Calculated properties

We ran PBEsol on substitutional H on the O site (site 2 of 2) in monoclinic PdSO4 (palladium sulfate) (C2/c) (1 out of 32) and found that its unit-cell edge length a is 7.347 Å, its lattice parameter b is 6.379 Å, its lattice constant c is 7.589 Å, its mean shortest interatomic distance from the doping site is 1.565 Å and its volume change per atom is 0.379 %. When rhombohedral Cd4Zn3S5Te2 (R3m) is calculated with r2SCAN, the unit-cell edge length a is 4.119 Å and the lattice constant c is 72.32 Å. When substitutional Mn on the Co site in orthorhombic Y4CoCu3 (Pmm2) (1 out of 4) is calculated with r2SCAN, the unit-cell edge length a is 3.763 Å, the lattice parameter b is 4.423 Å, the lattice constant c is 10.33 Å, the ⟨d⟩ from the doped site to its 9 NNs is 2.941 Å and the volume change per atom is 2.480 %. We ran r²SCAN+D3(BJ) on monoclinic ZrSn3Se8 (P2/m) and found that its unit-cell edge length a is 6.247 Å, its lattice parameter b is 7.646 Å and its lattice constant c is 6.627 Å. When orthorhombic MoZr3O8 (C222) is calculated with r2SCAN, the unit-cell edge length a is 5.667 Å, the lattice parameter b is 10.44 Å, the lattice constant c is 5.671 Å, the ρ is 4.924 g cm⁻³, the average nearest-neighbor distance is 2.045 Å and the average distance from Mo to its 6 nearest neighbors is 2.045 Å. We ran r2SCAN on substitutional Pt on the Pd site (site 1 of 3) in orthorhombic Pd4NiCuSn2 (Pmmm) (with 12.5% platinum) and found that its unit-cell edge length a is 3.896 Å, its lattice parameter b is 4.027 Å, its lattice constant c is 7.718 Å, its ⟨d⟩ from the doped site to its 12 NNs is 2.776 Å and its volume change per atom is 0.183 %. When substitutional Zr on the W site (site 2 of 2) in monoclinic W2Mo7Pt3 (Pm) (1 out of 4) is calculated with r2SCAN, the unit-cell edge length a is 5.637 Å, the lattice parameter b is 3.934 Å, the lattice constant c is 8.968 Å, the ⟨d⟩ from the doped site to its 12 NNs is 2.889 Å and the volume change per atom is 1.659 %. We ran rVV10 on substitutional Mg on the In site in monoclinic InGaSe3 (P21/m) (1 out of 8) and found that its unit-cell edge length a is 6.938 Å, its lattice parameter b is 3.949 Å, its lattice constant c is 10.61 Å, its ⟨d⟩ from the doped site to its 5 NNs is 2.708 Å and its volume change per atom is -1.417 %. When substitutional As on the Si site (site 3 of 3) in orthorhombic Y2Ir3PtSi4 (C222) (1 out of 12) is calculated with r2SCAN, the unit-cell edge length a is 5.778 Å, the lattice parameter b is 5.787 Å, the lattice constant c is 10.04 Å, the ⟨d⟩ from the doped site to its 5 NNs is 2.532 Å and the volume change per atom is 0.585 %. We ran r2SCAN on C substituting for B in Ca2IrB (R3m) (1 in 13) and found that its unit-cell edge length a is 3.643 Å, its lattice constant c is 23.40 Å, its ⟨d⟩ from the doped site to its 3 NNs is 2.059 Å and its volume change per atom is -0.805 %. We ran r2SCAN on calcite-type iron borate and found that its unit-cell edge length a is 4.624 Å and its lattice constant c is 14.45 Å. Experimentally, it has a = 4.626, c = 14.493 Å (diffraction). When substitutional Co on the Pt site in A15 Mo3Pt (Pm-3n) (1 out of 8) is calculated with r2SCAN, the unit-cell edge length a is 4.973 Å, the ⟨d⟩ from the doped site to its 12 NNs is 2.734 Å and the volume change per atom is -0.674 %. When orthorhombic VIr2Al8 (Immm) is calculated with r2SCAN, the unit-cell edge length a is 3.963 Å, the lattice parameter b is 7.458 Å and the lattice constant c is 11.11 Å. We ran r2SCAN on substitutional Ni on the Pd site (site 1 of 4) in tetragonal Pd9CuSn2 (P4/mmm) (1 out of 18) and found that its unit-cell edge length a is 4.004 Å, its lattice constant c is 11.42 Å, its ⟨d⟩ from the doped site to its 12 NNs is 2.694 Å and its volume change per atom is -1.037 %. We ran r2SCAN on P substituting for Se in MoCu3Se4 (P-43m) (1 in 16) and found that its unit-cell edge length a is 5.592 Å, its ⟨d⟩ from the doped site to its 4 NNs is 2.279 Å and its volume change per atom is -0.736 %. When tetragonal BaAuZn2Ga (I4mm) is calculated with PBEsol, the unit-cell edge length a is 4.558 Å and the lattice constant c is 10.35 Å. When substitutional Al on the Ga site in trigonal Rh2Ga2Ge (P-3m1) (1 out of 12) is calculated with r2SCAN, the unit-cell edge length a is 4.145 Å, the lattice constant c is 5.201 Å, the ⟨d⟩ from the doped site to its 11 NNs is 2.762 Å and the volume change per atom is -0.144 %. We ran r2SCAN on monoclinic Ba6O5F (C2/m) and found that its unit-cell edge length a is 6.782 Å, its lattice parameter b is 11.75 Å, its lattice constant c is 6.782 Å, its ρ is 6.020 g cm⁻³, its average nearest-neighbor distance is 2.699 Å and its β (conventional cell) is 109.6 deg. When TaNi2Te3 (P21/m) is calculated with r²SCAN+D3(BJ), the unit-cell edge length a is 7.544 Å, the lattice parameter b is 3.702 Å, the lattice constant c is 10.19 Å, the ρ is 8.363 g cm⁻³, the average nearest-neighbor distance is 2.536 Å and the β (conventional cell) is 108.1 deg. When W substituting for Ta in TaCo2Al (Fm-3m) (1 in 8) is calculated with r2SCAN, the unit-cell edge length a is 5.915 Å, the ⟨d⟩ from the doped site to its 8 NNs is 2.534 Å and the volume change per atom is -0.353 %. When tetragonal La6ZnIn (I4/mmm) is calculated with r2SCAN, the unit-cell edge length a is 5.476 Å, the lattice constant c is 17.56 Å, the ρ is 6.392 g cm⁻³, the average nearest-neighbor distance is 3.403 Å and the min. internuclear distance is 3.325 Å. We ran r2SCAN on tetragonal TiMnSb (P4/nmm) and found that its unit-cell edge length a is 4.122 Å, its lattice constant c is 6.059 Å, its ρ is 7.244 g cm⁻³, its average nearest-neighbor distance is 2.567 Å and its min. internuclear distance is 2.535 Å. When substitutional Au on the Zn site (next to 4 Se) in tetragonal ordered Hg0.5Zn0.5Se0.5Te0.5 (P-4m2) (1 out of 8) is calculated with r2SCAN, the unit-cell edge length a is 4.360 Å, the lattice constant c is 12.19 Å, the ⟨d⟩ from the doped site to its 4 NNs is 2.596 Å and the volume change per atom is 0.634 %. We ran r2SCAN on substitutional Ag on the Cu site in orthorhombic IrCu2Al4 (Cmmm) (with 12.5% silver) and found that its unit-cell edge length a is 6.122 Å, its lattice parameter b is 8.123 Å, its lattice constant c is 4.100 Å, its ⟨d⟩ from the doped site to its 12 NNs is 2.730 Å and its volume change per atom is 1.659 %.